formula & symmetry & system & method & remark & result & observed \\
\hline
CuInGe2O6 & R3 & - & DFT-r2SCAN & - & formation energy -1.43 eV per atom & - \\
Ca$_{2}$N$_{2}$Cl & C2/c & - & DFT-PBEsol & - & lowest optical phonon at the zone centre (negative if imaginary) 112.3 cm⁻¹ & - \\
LiYSTe & P3m1 & - & AM05 & - & calculated band gap 1.72 eV & - \\
HfWSe2Te2 & P-6m2 & - & BEEF-vdW & - & density of states within about 0.2 eV of the Fermi level 0.410 states/eV per atom & - \\
BaCrNiAs$_{2}$ & I$\bar{4}$m2 & +1.2% (100) biaxial strain & r²SCAN+rVV10 & doubtful & volume 21.1 Å³ per atom & - \\
LaNiGe & P$\bar{6}$m2 & - & PET-OMat-S (machine-learned potential) & - & bulk modulus 82 GPa & - \\
MgRhPtAu & Pmmm & - & vdW-DF-cx & doubtful: it includes the strain energy of another functional's geometry & formation energy -0.33 eV per atom & - \\
K$_{2}$PtP$_{2}$ & Cmcm & - & optPBE-vdW & - & lowest optical phonon at the zone centre (negative if imaginary) 19.26 cm⁻¹ & - \\
AgAl$_{3}$P$_{2}$Se$_{2}$ & P$\bar{4}$m2 & - & DFT-PBEsol & doubtful & static dielectric constant 9.9 & - \\
Hf$_{2}$PdAl$_{3}$ & R$\bar{3}$m & - & M06-SX & - & calculated band gap 0.00 eV & - \\
ZrNb$_{2}$N & P4/nmm & - & DFT-HSE06 & doubtful: the average over energy may be far from the value at the Fermi level itself, and can even change the other way & density of states within about 0.2 eV of the Fermi level 0.589 states/eV per atom & - \\
CsZnInBr$_{5}$Cl & P1 & - & DFT-r2SCAN & - & highest zone-centre vibration of the computed cell 241.7 cm⁻¹; energy of mixing from CsZnInCl6 and CsZnInBr6 in the P312 structure -0.271 meV/atom & - \\
alpha-VIr & - & ε_[100] = -1%, uniaxial & HSEsol & - & density of states within about 0.2 eV of the Fermi level 0.149 states/eV per atom; energy relative to the unstrained cell 1.919 meV/atom; uniaxial stress, positive in tension -4.762 GPa & - \\
GaAlO$_{3}$ & R$\bar{3}$ & - & DFT-HSE06 & - & calculated band gap 6.04 eV & GaAlO3 (alloy, R-3c): band gap 6.45 eV (film, XPS energy-loss onset) \\
In$_{6}$NP$_{4}$As & P3m1 & - & DFT-PBEsol & - & bulk modulus 69 GPa & - \\
silicon dioxide & I$\bar{4}$2d & - & PBEsol0 & doubtful: it includes the strain energy of another functional's geometry & energy relative to the C2221 structure -1.95 meV/atom & - \\
BaCu$_{2}$ & P6/mmm & - & optB88-vdW & - & volume 24.7 Å³ per atom & - \\
ZnPd2Cu & Fm-3m & +1.6% biaxial strain in the (110) plane, other dimensions held & DFT-r2SCAN & - & mean distance to the nearest neighbour 2.612 Å; shortest distance from Cu to its first shell of neighbours 2.613 Å; longest distance from Cu to its first shell of neighbours 2.639 Å & - \\
ordered Cs$_{1.5}$Rb$_{0.5}$AuP & Pm & - & DFT-HSE06 & - & calculated band gap 1.36 eV & - \\
ordered Cd$_{0.25}$Hg$_{0.5}$Zn$_{0.25}$S & Cm & ε_[100] = -0.5%, uniaxial & PET-OMat-S (machine-learned potential) & - & lowest optical phonon at the zone centre (negative if imaginary) 24.01 cm⁻¹ & - \\
BaY2S3 & P-3m1 & - & DFT-r2SCAN & - & phonon-limited resistivity at 300 K 28.0 μΩ cm & - \\
In$_{2}$GaAs$_{2}$Sb & P3m1 & - & DFT-HSE06 & - & calculated band gap 0.00 eV & - \\
ordered Pd$_{5}$Zn$_{0.5}$Hg$_{0.5}$ & C2/m & - & DFT-r2SCAN & - & volume 15.2 Å³ per atom & - \\
NbMnIrNi & Pmmm & - & PBEsol+SOC & - & magnetic moment 0.61 μB per atom & - \\
Ti$_{2}$PdN & P6$_{3}$/mmc & - & DFT-PBEsol & - & volume 12.4 Å³ per atom & - \\
ordered CsK$_{0.5}$Rb$_{0.5}$AuP & Pm & - & B1WC & - & calculated band gap 1.58 eV & - \\
Mg$_{2}$NiAu & Fm$\bar{3}$m & - & optPBE-vdW & - & formation energy -0.41 eV per atom & - \\
YPdAuAg & I$\bar{4}$m2 & - & DFT-PBEsol & - & calculated band gap 0.00 eV & - \\
MnCo4 & I4/m & - & HISS & doubtful: it relaxed to a cell whose proportions differ from the given one's by over 8% & calculated band gap 0.00 eV & - \\
Ti4NbCo5 & P4/mmm & - & MS-B86bl & - & magnetic moment 0.43 μB per atom & - \\
ordered Sr$_{1.5}$Ca$_{0.5}$Mg & P4/mmm & - & DFT-HSE06 & - & calculated band gap 0.00 eV & - \\
InSc$_{2}$N$_{3}$ & I$\bar{4}$m2 & - & DFT-HSE06 & - & calculated band gap 3.02 eV & - \\